Calculated properties

With GGA-PBE, we obtain for PdS<sub>2</sub> [Pbca] (remark: doubtful: it includes the strain energy of another functional's geometry) an energy of formation of -0.24 eV/atom. When it is measured, the formation enthalpy is -81 kJ/mol (298 K, thermochemical tables).

With SevenNet-l3i5+D3(BJ) (machine-learned potential), we obtain for BaSrOS [R3m] a bulk modulus of 57 GPa.

With revPBE+D3(BJ), we obtain for dhcp Al (remark: doubtful) a mean Fermi velocity of 12.80 10⁵ m/s.

With r2SCAN+rVV10, we obtain for alpha-SnO (under biaxial strain of +1% in the (001) plane) an energy relative to the unstrained cell of 1.768 meV/atom and a mean in-plane stress, positive in tension of 1.868 GPa.